Calculated properties

Within DFT (PBEsol), ordered Ge₁.₅Si₁.₅N₄ [R3] (sheared by +4.5% between the [0001] and [112̄0] axes) (remark: doubtful) is found to have a hole mass (harmonic mean over directions) of 1.226 m_e. Within PBE+D3(BJ), an atomically thin sheet of Bi₂Sb₄Se₆Te₃ (-1.2% in-plane biaxial strain) is found to have a hole mass (harmonic mean over directions) of 1.103 m_e. Within DFT (PBE), NaP2BiSe6 [P21] is found to have a hole mass (harmonic mean over directions) of 1.294 m_e. Within DFT-LDA, vacancy-ordered double perovskite cesium hexachlorotellurate [Fm3̄m] (uniaxial strain ∥ [110]: -1.5%) (remark: doubtful) is found to have a hole mass (harmonic mean over directions) of 1.520 m_e. Within DFT (PBEsol), calcite-type cadmium carbonate (under biaxial strain of +1.5% in the (101̄0) plane, other dimensions fixed) (remark: doubtful) is found to have a hole mass (harmonic mean over directions) of 1.727 m_e. Within DFT (PBEsol), Sc₂BeP₂S [P6̄m2] is found to have a hole mass (harmonic mean over directions) of 0.377 m_e. GeSi₂N₄ [Pm] was studied in GFN1-xTB (tight binding), where its hole mass (harmonic mean over directions) equals 1.958 m_e. Within DFT (PBEsol), Na3CaLuSe4 [P-43m] is found to have a hole mass (harmonic mean over directions) of 1.095 m_e, a shear modulus (Hill average) of 10.01 GPa, a Young's modulus (Hill average) of 27.54 GPa, an elastic constant C11 of 50.75 GPa and an elastic constant C12 of 29.82 GPa. MnCuO₂ [P1̄] ((100) in-plane biaxial strain of +1.2%) was studied in DFT (PBEsol), where its hole mass (harmonic mean over directions) equals 2.137 m_e, its largest spin moment on one atom equals 3.481 μB, its energy relative to the unstrained cell equals 2.066 meV/atom and its mean in-plane stress, positive in tension equals 2.642 GPa. Measurements on unstrained MnCuO2 (triclinic low-temperature crednerite (C-1 setting), P-1) find an ordered moment of 3.03 μB (for Mn, 4 K, neutron powder diffraction). Within DFT (PBEsol), TiHfMgSrO₆ [Pmm2] (remark: doubtful) is found to have a hole mass (harmonic mean over directions) of 1.681 m_e. Hf₃Sr₂BaO₉ [P4/mmm] was studied in mBJ (remark: doubtful), where its hole mass (harmonic mean over directions) equals 1.957 m_e. HgSrO₂ [Pnma] was studied in DFT (PBE), where its hole mass (harmonic mean over directions) equals 0.552 m_e. Within DFT-LDA, Al2PAs [P3m1] is found to have a hole mass (harmonic mean over directions) of 0.332 m_e. Rb₂SnCl₆ (rubidium hexachlorostannate) [Fm3̄m] (pressurized to 1 GPa) was studied in RPBE (remark: doubtful), where its hole mass (harmonic mean over directions) equals 1.371 m_e. Within r2SCAN meta-GGA, Al₅NP₃As [Imm2] (remark: doubtful) is found to have a hole mass (harmonic mean over directions) of 0.375 m_e. Within DFT-LDA, ordered Ti₀.₅Hf₀.₅C [P6₃mc] is found to have a hole mass (harmonic mean over directions) of 0.540 m_e. Al₂Ga₂SbPAs₂ [Aem2] ((010) in-plane biaxial strain of -4.5%) was studied in r2SCAN meta-GGA, where its hole mass (harmonic mean over directions) equals 0.196 m_e, its energy relative to the unstrained cell equals 49.07 meV/atom and its mean in-plane stress, positive in tension equals -7.547 GPa. SnZrPb₂O₆ [Fm3̄m] was studied in WC (remark: doubtful), where its hole mass (harmonic mean over directions) equals 1.545 m_e. ordered Sc₀.₅In₀.₅N [C2] was studied in LAK, where its hole mass (harmonic mean over directions) equals 0.755 m_e. Bi₂ZnGeO₆ [R3] (at the lattice parameters of ZnBi₂SnO₆) was studied in DFT (PBEsol) (remark: doubtful), where its hole mass (harmonic mean over directions) equals 2.215 m_e. Within DFT (PBEsol), TiSiO₄ (titanium orthosilicate) [R3̄m] (remark: doubtful) is found to have a hole mass (harmonic mean over directions) of 1.555 m_e. Within DFT (PBEsol), Li₂SO₄ (lithium sulphate) [Fddd] (remark: doubtful) is found to have a hole mass (harmonic mean over directions) of 4.534 m_e. zircon-type ScPO4 [I41/amd] (+1% biaxial strain in the (001) plane, other dimensions held) was studied in DFT-LDA (remark: doubtful), where its hole mass (harmonic mean over directions) equals 2.268 m_e. Ti₂CaBaO₆ [P4/mmm] (uniaxial [110] strain of +1.6%, laterally clamped) was studied in DFT (PBE) (remark: doubtful), where its hole mass (harmonic mean over directions) equals 1.239 m_e.